{"formula": "NiTbSi₂", "sg": "Cmcm", "xc": "r2SCAN", "bulk modulus [GPa]": 132}
{"formula": "Ga₂Ca₃Si₃O₁₂ garnet", "xc": "r2SCAN+rVV10", "bulk modulus [GPa]": 168}
{"formula": "CuPr₂BaO₅", "sg": "P4/mbm", "xc": "r2SCAN+rVV10", "bulk modulus [GPa]": 135}
{"formula": "6H-FeBaO₃", "xc": "r2SCAN+rVV10", "bulk modulus [GPa]": 149, "expt.": "FeBaO3 (Pm-3m): bulk modulus = 120 GPa (powder X-ray diffraction in a diamond-anvil cell to 50 GPa)"}
{"formula": "LaCu4Ag", "sg": "Cmmm", "xc": "r2SCAN", "bulk modulus [GPa]": 102}
{"formula": "NbMo2O6", "sg": "P42/mnm", "xc": "PBEsol", "bulk modulus [GPa]": 242}
{"formula": "Zn5In2S8", "sg": "I-4m2", "xc": "LDA", "bulk modulus [GPa]": 64}
{"formula": "wurtzite-derived Mg2SbN3", "sg": "Cmc21", "xc": "r2SCAN+rVV10", "bulk modulus [GPa]": 127}